Simulation summary

PET-MAD-S 1.6 (machine-learned potential) run on Pb2HfTiO6 (Pmm2), +1% biaxial strain in the (001) plane finished: volume = 14 Å³ per atom
PET-OMat-S (machine-learned potential) run on Cl3 Cs1 In1 (P63/mmc, no. 194) finished: volume = 35 Å³ per atom
bond-order (force field) run on Cd3 Se2 Te1 (Cmc21, no. 36), ε_biax = -2% in the (010) plane finished: volume = 29 Å³ per atom
MACE-MPA-0 (machine-learned potential) run on Al1 Ga1 O3 (R-3, no. 148), ε_biax = +2.4% in the (10-10) plane finished: volume = 10 Å³ per atom
GGA-PBEsol run on ordered W0.75Mo0.25O3 (Cm, no. 8), +1.2% [100] uniaxial strain finished: volume = 14 Å³ per atom
DFT-LDA run on B3 N4 Sb1 (Pmm2, no. 25) finished: volume = 12 Å³ per atom
GGA-PBE run on rock salt calcium monotelluride finished: volume = 33 Å³ per atom; vs measured: volume 31.93 Å³/atom (diffraction)
GFN1-xTB (tight binding) run on bismuth monotelluride (BiTe) (P63/mmc, no. 194) finished: volume = 39 Å³ per atom; vs measured: BiTe (P-3m1): volume 33.94 Å³/atom (diffraction)
GGA-PBE run on MgZn2HgSe4 (Pmm2), -0.5% biaxial strain in the (001) plane finished: volume = 26 Å³ per atom
GFN1-xTB (tight binding) run on C1 Si3 (P3m1, no. 156), -2.4% [0001] uniaxial strain finished: volume = 16 Å³ per atom
GGA-PBE run on B4 zinc(II) oxide, -1% [11-20] uniaxial strain finished: volume = 12 Å³ per atom; vs measured: unstrained ZnO (P63mc): volume 11.90 Å³/atom (298 K, diffraction)
Tersoff (force field) run on ordered Ge0.375Si0.625 (Cmm2, no. 35), -1.6% [010] uniaxial strain finished: volume = 21 Å³ per atom
GGA-PBEsol run on 3C-gallium(III) phosphide finished: volume = 20 Å³ per atom; vs measured: volume 20.24 Å³/atom (diffraction)
GGA-PBE run on Li2 Nb1 O6 Ta1 (R-3, no. 148) finished: volume = 11 Å³ per atom
rigid-ion Morse (force field) run on ordered Mg0.5Zn0.5O (P4/mmm, no. 123), ε_biax = -1.5% in the (100) plane finished: volume = 9 Å³ per atom
GGA-PBE run on C15 NbCo2 (Fd-3m, no. 227), ε_biax = +1% in the (001) plane finished: volume = 13 Å³ per atom; vs measured: unstrained NbCo2 (Fd-3m): volume 12.95 Å³/atom (diffraction)
DFT-LDA run on Bi1 F1 In2 (P4/nmm, no. 129), ε_biax = -1.6% in the (001) plane finished: volume = 24 Å³ per atom
GGA-PBE run on alpha-lithium metaaluminate (R-3m, no. 166), +1.6% [1-100] uniaxial strain finished: volume = 8 Å³ per atom; vs measured: unstrained LiAlO2 (P41212): volume 10.43 Å³/atom (345 K, diffraction)
AM05 run on ordered CdS0.6Se0.4 (I-4m2, no. 119) finished: volume = 26 Å³ per atom
Stillinger-Weber (force field) run on Hg3 S1 Se2 (I-4m2, no. 119) finished: volume = 27 Å³ per atom
GGA-PBEsol run on Ba1 O6 Ru2 Sr1 (P4/mmm, no. 123), ε_biax = -0.5% in the (001) plane finished: volume = 12 Å³ per atom
GGA-PBE run on Ag1 Li1 O6 Ta2 (R3, no. 146) finished: volume = 12 Å³ per atom
MEAM (force field) run on NiCu3 (R-3m), -2% biaxial strain in the (0001) plane finished: volume = 11 Å³ per atom
PET-OMAD-S (machine-learned potential) run on IrNiGeSi (Pmc21), -1.5% uniaxial strain along [010] finished: volume = 14 Å³ per atom
vdW-DF-C09 run on 1T-titanium(IV) selenide, under 4 GPa finished: volume = 20 Å³ per atom; vs measured: TiSe2 (P-3m1) at ambient pressure: volume 21.60 Å³/atom (diffraction)
SevenNet-0 (machine-learned potential) run on Sr2HfTiO6 (Pmm2), -2.4% biaxial strain in the (001) plane finished: volume = 13 Å³ per atom
r2SCAN+D3(BJ) run on Mo3ReS8 (P-6m2) finished: volume = 18 Å³ per atom
DFT-LDA run on Si4 Ti2 V1 Zr1 (Pmm2, no. 25), under 8 GPa finished: volume = 14 Å³ per atom
PET-OMat-S (machine-learned potential) run on Cs2Zn3ZrF12 (R-3m) finished: volume = 18 Å³ per atom
MACE-MPA-0 (machine-learned potential) run on Co1 Mn1 Ni5 Pd1 (Pmm2, no. 25) finished: volume = 12 Å³ per atom
MACE-MPA-0 (machine-learned potential) run on hafnium dioxide (HfO2) (P42/nmc, no. 137), ε_biax = -1% in the (001) plane finished: volume = 11 Å³ per atom; vs measured: unstrained HfO2 (P21/c): volume 11.53 Å³/atom (diffraction)
PET-MAD-S 1.6+D3(BJ) (machine-learned potential) run on Al1 In1 O3 (R3c, no. 161), ε_biax = +4.5% in the (11-20) plane finished: volume = 11 Å³ per atom